HSE06@PBE run on In2SeS (100) surface in Pmn2_1, orthorhombic, film thickness 6.1 Å finished: computed band-gap energy = 1.4 eV
r²SCAN run on Janus PtSSe, 2D sheet, 2L finished: computed band-gap energy = 0.5 eV
GGA-PBEsol run on PbCl2-type thorium(IV) sulfide (001) surface in Pnma, orthorhombic, film thickness 4.3 Å finished: computed band-gap energy = 3.0 eV
GGA-PBEsol run on rock-salt caesium chloride (001) surface, film thickness 6.9 Å finished: computed band-gap energy = 4.7 eV; vs expt.: bulk CsCl (Pm-3m): band gap = 8.3 eV
HSE run on PbCdTe2 in R-3m, rhombohedral finished: computed band-gap energy = 0.3 eV
HSE06@PBE run on α-germanium monoselenide in Pnma, orthorhombic, 2D sheet, 4L finished: computed band-gap energy = 1.4 eV; vs expt.: GeSe (Pnma): band gap = 1.26 eV (nanostructure, 4 layers, diffuse reflectance)
HSE run on copper diphosphide in P2_1/c, monoclinic finished: computed band-gap energy = 1.5 eV; vs expt.: band gap = 1.51 eV (optical absorption edge at room temperature)
GGA-PBE run on YRu2Si2 (100) surface in I4/mmm, tetragonal, film thickness 6.2 Å finished: computed band-gap energy = 0.0 eV
GGA-PBEsol run on HfWN2 (10-10) surface in P-3m1, trigonal, film thickness 5.0 Å finished: computed band-gap energy = 0.0 eV
HSE06@PBE run on Sr3P4 (010) surface in Fdd2, orthorhombic, film thickness 8.6 Å finished: computed band-gap energy = 1.7 eV
r²SCAN run on bct elemental silicon in I4/mmm, tetragonal finished: computed band-gap energy = 0.4 eV; vs expt.: Si (diamond-type): band gap = 1.1 eV (indirect)
WC run on Ge3N4 in I-43d finished: computed band-gap energy = 1.9 eV
GGA-PBEsol run on Fe in Fm-3m, (111) surface, 9.8 Å film (remark: doubtful) finished: computed band-gap energy = 0.0 eV; vs expt.: bulk Fe (Im-3m): band gap = 0 eV (a metal, no gap)
r2SCAN+D3(BJ) run on Bi2SeTe2 in R3m, rhombohedral, 2D sheet, 2L finished: computed band-gap energy = 0.8 eV; vs expt.: bulk Bi2SeTe2 (tetradymite, rhombohedral, R-3m): band gap = 0.26 eV (powder, 300 K, diffuse reflectance FT-IR)
GGA-PBEsol run on Li2LuBiS4 in C2/m, monoclinic finished: computed band-gap energy = 1.9 eV
HSE06@PBE run on Sr2CaF6 (11-20) surface in P-3m1, trigonal, film thickness 5.9 Å finished: computed band-gap energy = 7.3 eV
r²SCAN run on Al2PSb in R3m, (11-20) surface, 16.6 Å film finished: computed band-gap energy = 0.8 eV
GGA-PBE run on Sc3CdAg2Sn3 in Amm2 finished: computed band-gap energy = 0.0 eV
GGA-PBE run on bismuth antimonide (010) surface in P2_1/m, monoclinic, film thickness 13.4 Å finished: computed band-gap energy = 0.0 eV
RPBE+D3 run on In2GaSb3 (11-20) surface in P3m1, trigonal, film thickness 4.5 Å finished: computed band-gap energy = 1.2 eV
r²SCAN run on Hg2Zn3Te2SSe2 in Cm finished: computed band-gap energy = 0.0 eV
PBE+D3(BJ) run on Bi2SSeTe in R3m, rhombohedral, 2D sheet, 3L finished: computed band-gap energy = 0.2 eV
HSE06@PBE run on GaAl2Sb2As (100) surface in Imm2, orthorhombic, film thickness 8.6 Å finished: computed band-gap energy = 1.5 eV
HSE06@PBE run on In4GaP4As in Cm, monoclinic finished: computed band-gap energy = 1.2 eV
LDA run on Cd2ZnTe3 in P3m1, (11-20) surface, 6.9 Å film finished: computed band-gap energy = 1.5 eV
revPBE run on BiSb3SeTe5 (010) surface in Cm, monoclinic, film thickness 4.3 Å finished: computed band-gap energy = 1.5 eV
r²SCAN run on ScInO3 in R-3, (0001) surface, 19.1 Å film finished: computed band-gap energy = 3.5 eV
HSE run on Al5InAs6 in Cm, (010) surface, 6.1 Å film finished: computed band-gap energy = 0.9 eV
LDA run on AlCu (100) surface in C2/m, monoclinic, film thickness 7.6 Å finished: computed band-gap energy = 0.0 eV; vs expt.: bulk AlCu (body-centered orthorhombic): band gap = 0 eV (metallic, no gap)
PBE+D3(BJ) run on alpha-stannous oxide, 2D sheet, layer count 1 finished: computed band-gap energy = 3.0 eV; vs expt.: SnO (P4/nmm): optical gap = 4.2 eV (nanostructure, 1 layer, electron energy-loss onset)
HSE06@PBE run on HfPtS4 in P2/m, monoclinic, 2D sheet, 2L finished: computed band-gap energy = 1.6 eV
GGA-PBEsol run on NbPt2Al3 in Pmc2_1, orthorhombic finished: computed band-gap energy = 0.0 eV